Measurements on SrTa2O6 (Pnma) find a volume of 13.12 Å³/atom (diffraction). At the DFT-HSE06 level, SrTa2O6 in R32, #155 shows a mean atomic volume of 13.6 Å³/atom. According to r2SCAN+rVV10, Sr2IrSi in Amm2 has a mean atomic volume of 27.3 Å³/atom. At the DFT-r2SCAN level, Be4TiN4 in P2/c (no spin) shows a mean atomic volume of 7.9 Å³/atom. According to DFT-r2SCAN, Gd6O(CO3)6(OH)4 in P3, #143 has a mean atomic volume of 10.5 Å³/atom. At the DFT-HSE06 level, NaLi3Ca2Zr2F16 in P-4 shows a mean atomic volume of 12.0 Å³/atom. At the DFT-r2SCAN level, YHf2Zr10C8O8 in C2/m, #12 shows a mean atomic volume of 13.9 Å³/atom. According to DFT-r2SCAN, Hf2Ti in P63/mmc, #194 has a mean atomic volume of 20.5 Å³/atom. At the DFT-r2SCAN level, Ni6Au11Ge7 in P21, #4 shows a mean atomic volume of 15.8 Å³/atom. In experiments on VF2 (P42/mnm), the volume is 12.44 Å³/atom (diffraction). At the DFT-r2SCAN level, VF2 in Pnma, #62 shows a mean atomic volume of 12.7 Å³/atom. According to r2SCANh, Mg16TcAs7N24 in Pm has a mean atomic volume of 12.0 Å³/atom. According to DFT-PBEsol, Sc5Mg2Hf2Ga4B16 in R-3m, #166 has a mean atomic volume of 11.2 Å³/atom. According to r2SCAN+rVV10, BaLa5Te6 in P4/nmm, #129 has a mean atomic volume of 35.0 Å³/atom. According to r2SCAN+rVV10, CsNaSiAs2 in Cmme has a mean atomic volume of 29.2 Å³/atom. According to DFT-r2SCAN, YSiBO5 in P21/c, #14 has a mean atomic volume of 10.5 Å³/atom. At the DFT-HSE06 level, Mg23OsMo8O48 in P1, #1 shows a mean atomic volume of 10.4 Å³/atom. According to r2SCAN+rVV10, Ca6Sb2Te3 in C2/m, #12 has a mean atomic volume of 35.6 Å³/atom.